DFT results

| formula | symmetry | system | method | remark | computed minimum direct energy gap [eV] | experiment |
|---|---|---|---|---|---|---|
| rhombohedral MoW$_3$S$_8$ | R3m | - | PBE0@PBE | - | 2.858 | Mo0.25W0.75S2 (alloy, P63/mmc): band gap 2.27 eV (1 layer, 300 K, scanning tunnelling spectroscopy) |
| cubic CaCl$_2$(110) surface | Fm$\bar{3}$m | 9.4 Å thick layer | rev-vdW-DF2 | - | 4.309 | bulk CaCl2 (Pnnm): band gap 10.5 eV (single crystal, XPS and quantum yield) |
| 2H epsilon-GaSe | - | free-standing 2D crystal, 2 monolayers | HSE06@PBE | - | 2.273 | bulk GaSe (2H epsilon layered hexagonal, P-6m2): smallest direct gap 2.02 eV (300 K, optical absorption) |
| tetragonal In$_2$GaAs$_3$(100) surface | I$\bar{4}$m2 | 8.4 Å thick layer | HSE03 | - | 1.385 | - |
| perovskite NaMgF$_3$(001) surface | Pnma | 10.7 Å thick layer | PBEsol | - | 5.912 | - |
| rhombohedral Mg$_2$AsI(11$\bar{2}$0) surface | R3m | 11.0 Å thick layer | HSE06@PBE | - | 1.996 | - |
| beta-CuCl(10$\bar{1}$0) surface | - | 13.2 Å thick layer | PBEsol | doubtful: the cells may differ in a second way, such as a distortion that only some of them made, so their differences needn't come from the stated change | 1.411 | bulk CuCl (F-43m): band gap 3.4 eV (0 K) |
| AlN | - | (10$\bar{1}$0) surface slab, roughly 14 angstroms thick | PBE0@PBE | - | 4.758 | - |